DFT results

HSE06+D3 predicts that C4Br4S3 (P-1) (at 2 GPa) has an a-axis lattice constant of 7.523 Å, a lattice parameter b of 7.973 Å, a lattice parameter c of 8.714 Å, a crystal density of 3.337 g/cm3, a mean distance to the closest neighbouring atom of 1.703 Å and a minimum first-shell coordination distance d_min of S of 1.704 Å.
HSE12 gives cubic CsRbV2N4 (F-43m) (biaxial ε∥ = -2.4%, (001) plane) a calculated band gap Eg of 1.52 eV.
DFT-r2SCAN gives hexagonal UGa2 (P6/mmm) (remark: doubtful: the cell's symmetry or starting geometry may have kept it from a lower structure) an E_f of -0.29 eV/atom. Measurements on it find a formation enthalpy of -121 kJ/mol (give or take 0.062, at 298 K, by liquid gallium solution calorimetry).
PET-OMat-S (machine-learned potential) predicts that orthorhombic Sc2Cu2Al (Immm) has a bulk elastic modulus of 91 GPa.
MACE-MPA-0+D3(BJ) (machine-learned potential) gives Bi3SbSeTe5 (Pm) (+0.5% biaxial strain in the (001) plane) a mean atomic volume of 32.5 Å^3/atom.
DFT-PBEsol gives orthorhombic PdMn2B (Cmcm) (remark: not the ground state) a mean density of states in a window of roughly ±0.2 eV centred on EF of 0.851 states/eV per atom, a spin polarization near EF of 2.89 % and a maximum local spin moment of 1.099 μ_B.
DFT-HSE06 predicts that orthorhombic Cs2GeClBr3 (Immm) has a calculated Eg (direct) of 1.953 eV and a harmonic mean of the directional hole effective masses of 0.220 m_0.
DFT-r2SCAN gives Ta2Nb2VC5 (R3m) (+0.75% biaxial strain in the (0001) plane) a mean density of states in a window of roughly ±0.2 eV centred on EF of 0.372 states/eV per atom and a half-trace of the in-plane stress tensor (compression negative) of 4.288 GPa.
AM05 gives hexagonal LaCuS2 (P63/mmc) an E_f of -1.26 eV/atom.
DFT-PBEsol predicts that tetragonal Cu3GaTe4 (I-42m) has a bulk elastic modulus of 61 GPa.
DFT-r2SCAN gives rhombohedral Mg3Y4Sn (R-3m) (uniaxial strain ∥ [11-20]: -0.8%) a lattice parameter c of 26.18 Å, a crystal density of 4.242 g/cm3, a mean distance to the closest neighbouring atom of 3.215 Å, a minimum first-shell coordination distance d_min of Sn of 3.240 Å, a distance from Sn to its farthest first-shell neighbor of 3.264 Å and an avg. transverse strain εT of 0.225 %.
r2SCAN+D3(BJ) predicts that triclinic C14H4Te12 (P-1) has a calculated Eg (direct) of 0.580 eV.
DFT-PBEsol gives rhombohedral MgLu2HfO6 (R3) a calculated Eg (direct) of 4.500 eV.
DFT-r2SCAN predicts that Co6Ru (C2/m) has a calculated band gap Eg of 0.00 eV.
DFT-PBEsol gives Ba4AsTe3 (Pm-3m) (remark: without LO-TO splitting) a top zone-centre optical mode of 117 cm⁻¹.
DFT-HSE06 predicts that SnBi4S7 (Cm) (on the lattice of GeBi4S7) has a calculated band gap Eg of 0.73 eV.
DFT-PBEsol gives orthorhombic SiCP2 (Pmn21) a mean density of states in a window of roughly ±0.4 eV centred on EF of 0.145 states/eV per atom.
DFT-r2SCAN predicts that rhombohedral Y3C (R-3m) (under 1 GPa) has a mean density of states in a window of roughly ±0.2 eV centred on EF of 1.070 states/eV per atom and a Fermi-surface average of vF of 1.815 10⁵ m/s.
DFT-r2SCAN gives tetragonal Ca3Fe2O4Cl2 (I4/mmm) (lattice fixed to that of Sr3Fe2O4Cl2) a magnetization M of 0.69 μB/atom.
DFT-HSE06 gives tetragonal Ce3Ni2B2N3 (I4/mmm) (biaxial ε∥ = -0.5%, (001) plane) a mean density of states in a window of roughly ±0.2 eV centred on EF of 0.537 states/eV per atom.
PBEsol+DMFT gives Mg3ZnV2O8 (R-3m) (-2.4% uniaxial strain along [0001]) a long-time d-shell moment in the paramagnet (maximum over sites) of 0.974 μ_B and a largest unscreened (instantaneous) d-shell local moment of 1.534 μ_B.
PBEsol+SOC gives trigonal LiSmPd2P2 (P-3m1) a mean density of states in a window of roughly ±0.2 eV centred on EF of 1.723 states/eV per atom, a maximum local spin moment of 5.270 μ_B and a largest orbital moment magnitude on any atom of 1.935 μ_B.
r2SCAN+D3(BJ) predicts that monoclinic C5H5ClIN (P21/m) (uniaxial strain ∥ [001]: -2.25%) has a harmonic mean of the directional hole effective masses of 3.373 m_0.
SevenNet-0+D3(BJ) (machine-learned potential) predicts that monoclinic InSb3S2Te4 (Pm) (biaxial ε∥ = -1%, (001) plane) has a mean atomic volume of 28.3 Å^3/atom.
TASK gives HfCo2Ni2Al3 (P-4m2) a mean density of states in a window of roughly ±0.2 eV centred on EF of 0.678 states/eV per atom.
DFT-HSE06 gives hexagonal V2GaC (P63/mmc) (biaxial ε∥ = -2.4%, (10-10) plane) a calculated band gap Eg of 0.00 eV.
DFT-HSE06 predicts that CoPt7 (Fm-3m) (+2% biaxial strain in the (001) plane) has a spin polarization near EF of -15.99 % and a maximum local spin moment of 2.537 μ_B.
DFT-r2SCAN gives Mn2V2Se3S3 (Pm) (on the lattice of Co2V2Se3S3) a mean density of states in a window of roughly ±0.2 eV centred on EF of 0.511 states/eV per atom, a spin polarization near EF of 40.09 % and a maximum local spin moment of 3.812 μ_B.
DFT-HSE06 predicts that La2Lu2In2O (I4/mmm) (remark: without LO-TO splitting) has a top zone-centre optical mode of 316 cm⁻¹.
DFT-PBEsol predicts that cubic NaAg2AlF6 (Fm-3m) (under 4.5 GPa) has a harmonic mean of the directional hole effective masses of 3.113 m_0.
r2SCAN+D3(BJ) predicts that triclinic C10H8Br2Cl2Sb2Pt (P-1) has a mean atomic volume of 14.5 Å^3/atom.
MS-B86bl gives trigonal Be3Hg3SeTe5 (P3m1) (uniaxial strain ∥ [0001]: +1%) an energy difference ΔE with respect to the unstrained lattice of 0.811 meV atom⁻¹ and an axial stress under uniaxial loading (tensile positive) of 0.939 GPa.